Formula & Symmetry & Case & Functional & Volume [Å³/atom] & measured \\
\hline
half-Heusler NbFeSb & - & - & MS2 & 17.0 & - \\
monoclinic ordered Sc0.75In0.25N & #12 & - & DFT-PBEsol & 11.5 & - \\
cubic MgAg2Au & #225 & - & DFT-PBEsol & 17.0 & - \\
orthorhombic HgCdSeTe & #25 & - & PBE+D3 & 31.9 & - \\
monoclinic HfPtS4 & #10 & ε_biax = +1.5% in the (100) plane & rVV10 & 21.4 & - \\
tetragonal KLaHf2O6 & #123 & pressurized to 1.5 GPa & PW91 & 14.0 & - \\
2H-TaS2 & - & - & r2SCAN+rVV10 & 19.4 & volume 19.18 Å³/atom (diffraction) \\
Al3GaO6 & R-3 & R-3 order with 29% unlike pairs & DFT-PBEsol & 8.9 & - \\
orthorhombic Hf2VTiN4 & #65 & - & DFT-PBE & 10.7 & - \\
monoclinic SrAg4PbO4 & #5 & ε_biax = -3% in the (010) plane & MACE-MPA-0 (machine-learned potential) & 18.7 & - \\
trigonal AuAgPdSn & #156 & - & DFT-PBE & 21.8 & - \\
tetragonal Sn2Cd2Se3Te & #123 & - & SevenNet-0 (machine-learned potential) & 26.9 & - \\
tetragonal HfSnTe4 & #115 & - & DFT-PBEsol & 30.5 & - \\
tetragonal PbSrTi2O6 & #99 & - & DFT-r2SCAN & 12.2 & - \\
NbPdCo2Si4 & Pm & at 8 GPa & DFT-PBE & 12.7 & - \\
tetragonal Li2TiF6 & #136 & -1.5% [100] uniaxial strain & DFT-r2SCAN & 10.5 & unstrained Li2TiF6 (P42/mnm): volume 10.64 Å³/atom (diffraction) \\
orthorhombic FeNiB & #46 & pressurized to 4 GPa & PET-OMat-S (machine-learned potential) & 8.8 & - \\
2H-Si0.5Ge0.5 & - & -2.25% [1-100] uniaxial strain & DFT (LDA) & 20.3 & - \\
cubic Li2PdAl & #216 & - & DFT-PBEsol & 13.7 & volume 13.72 Å³/atom (diffraction) \\
cubic Ga4PN3 & #215 & - & GFN1-xTB (tight binding) & 15.2 & - \\
monoclinic BaPbTi2O6 & #6 & - & DFT-PBEsol & 12.6 & - \\
tetragonal Re6SnGeC2 & #123 & - & PET-OMat-S (machine-learned potential) & 14.1 & - \\
BaSrMnWO6 & F-43m & at 12 GPa & SevenNet-0 (machine-learned potential) & 13.0 & - \\
rhombohedral K4CdP2 & #166 & +2% [0001] uniaxial strain & revPBE+D3(BJ) & 35.3 & - \\
AgCu2Sn & Amm2 & - & SevenNet-0 (machine-learned potential) & 16.2 & - \\
rocksalt VH & - & - & DFT-PBE & 7.7 & - \\
SrGaSn & P63/mmc & - & DFT-r2SCAN & 28.4 & volume 27.91 Å³/atom (diffraction) \\
tetragonal YAg2ScH8 & #82 & - & DFT-PBEsol & 9.8 & - \\
cubic CsMgF3 & #221 & - & PET-MAD-S 1.6 (machine-learned potential) & 14.7 & - \\
monoclinic Cu4SnSiO8 & #12 & - & DFT-PBEsol & 10.5 & - \\
hexagonal Au2In & #194 & pressurized to 10 GPa & DFT-r2SCAN & 17.8 & - \\
BaSrTi2O6 & P4mm & -1.5% biaxial strain in the (001) plane & optB88-vdW & 12.7 & - \\